crystal  space group  system  method  remark  electron affinity [eV]  measured
Li₂NbO₆Ta  R-3  (11-20) surface plane, thickness t = 10.3 Å  DFT-PBE  -  3.92  -
CdI2-type hafnium diselenide  -  2D sheet, 1-layer slab  r²SCAN+rVV10  -  4.93  -
gallium antimonide (GaSb)  -  (110) surface slab, film thickness ~9 Å  revPBE  -  3.68  -
ScAlO3  R3c  (11-20) surface, 7.6 Å film  DFT-r2SCAN  -  2.56  -
PbGeS3  P21/c  sheet, 2 layers  DFT (LDA)  -  4.32  -
HfTiO4  P21  (001) surface, 5.0 Å film  DFT-PBEsol  -  2.04  -
GeNa₂O₄Zn  C222₁  (110) surface plane, thickness t = 10.9 Å  PBEsol+D3  -  2.82  -
LuScAlN3  Imm2  (010) surface, 4.5 Å film  DFT-PBE  -  2.28  -
fluorite-type strontium fluoride  -  (111) surface plane, thickness t = 16.9 Å  rSCAN  -  1.08  -
3R-molybdenum ditelluride  -  2D sheet, 1-layer slab  rVV10  -  3.98  MoTe2 (P63/mmc): electron affinity = 4.14 eV (film, 5.6 nm, UPS valence edge combined with the Tauc gap)
GeSb₂Se₄  R3m  2D sheet, 1-layer slab  DFT (LDA)  doubtful  5.67  -
GeC  P63/mmc  sheet, 1 layer  DFT (LDA)  -  2.65  -